Compound & Symmetry & Case & measured & Theory & Remark & Result \\
\hline
CdMgBaSe3 & Cmcm, no. 63 & - & - & r2SCAN+rVV10 & - & net spin moment 0.0 μB/atom \\
Sn2BaP2 & R-3m, no. 166 & - & - & r2SCAN+rVV10 & - & net spin moment 0.0 μB/atom \\
Zn3P2S8 & P-4n2 & - & volume 21.31 Å³/atom (diffraction) & r2SCAN+rVV10 & - & volume 21 Å^3/atom \\
Al2Ag2Se3S & C2, no. 5 & aluminum-site nickel (Ni_Al) & - & the study of a defect (r2SCAN, against HSE06's band edges) & - & E_form (mid-gap Fermi level, growth conditions favoring the defect) 0.72 eV; E_form (lowest-energy defect site, midgap EF, growth conditions favouring the defect) 0.72 eV \\
ZrPbO4 (114) surface & I41/a, no. 88 & - & - & r2SCAN+rVV10 & - & surface formation energy 1.3 J/m^2 \\
Be2ZnS3 & Cmc21, no. 36 & - & - & r2SCAN+rVV10 & - & theoretical Eg 4.1 eV \\
Tl2Hg5Te8 & I-4m2 & (301) surface & - & r2SCAN+rVV10 & perhaps lowered by a distortion & surface formation energy 0.3 J/m^2 \\
PbS & Cmcm & - & - & an optimally tuned hybrid (PBE-based, with a spin-orbit correction) & - & excess of the minimum direct energy gap over Eg as predicted by the optimally tuned hybrid 0.00 eV \\
Fe4Ti4Si7 & I4/mmm, no. 139 & - & - & r2SCAN & - & bulk modulus B 168 GPa \\
YSbSe3 & P21/m, no. 11 & - & - & DD-r2SCANH with spin-orbit coupling & - & bandgap difference (lowest direct − fundamental, DD-r2SCANH) 0.41 eV \\
Fe6VGe & P4/mmm, no. 123 & - & - & r2SCAN & - & E_form -0.1 eV per atom \\
Ba24GeSi7O40 & I-4m2, no. 119 & - & - & r2SCAN0 & - & volume 17 Å^3/atom \\
Al4Pt2Mn & R-3m, no. 166 & - & - & r2SCAN+rVV10 & - & bulk modulus B 153 GPa \\
Bi2Ag2La (131) surface & Cmcm, no. 63 & - & - & r2SCAN+rVV10 & - & surface formation energy 0.9 J/m^2 \\
IrHf3Ca24O32 & Pm-3m, no. 221 & - & - & r2SCAN & the magnetic order is undecided & max. atomic moment 0.51 μB; magnetisation μ0M 0.01 T; min(E_non-FM) − EFM 0.0 meV per magnetic atom \\
V5Ge3 & I4/mcm & (100) surface & - & r2SCAN+rVV10 & - & surface formation energy 2.4 J/m^2 \\
Ti5O8 & P1, no. 1 & - & - & r2SCAN & the magnetic order is undecided & net spin moment 0.0 μB/atom \\
WZr3N6 & Iba2, no. 45 & - & - & r2SCANh & - & volume 13 Å^3/atom \\
In5As3Se3 & Pmm2 & - & - & HSE06 & - & theoretical Eg 0.8 eV \\
BiAgTe & C2/m, no. 12 & compare: mixture & - & RPBE against the same mixture relaxed again & - & RPBE formation energy with respect to the mixture of competing phases 55 meV atom⁻¹ \\
Ta2La5O12 (11-2) surface & C2/m, no. 12 & - & - & r2SCAN & - & ionization energy 2.3 eV \\
Sn5PbCo3 & C2/m, no. 12 & - & - & r2SCAN & with spin-orbit coupling & energy above the convex hull of competing phases 123 meV atom⁻¹ \\
δ-tantalum nitride & - & boron dissolved at low concentration & - & r2SCAN & - & B_N defect relaxation volume ΔV_rel 2.0 Å3 \\
orthorhombic lanthanum scandate & Pnma, no. 62 & - & density 5.786 g/cm³ (perovskite, from unit-cell volume) & r2SCAN & - & crystallographic density Dx 5.79 g/cm3; energy above the convex hull of competing phases -62 meV atom⁻¹; atomisation energy per atom 7.12 eV per atom \\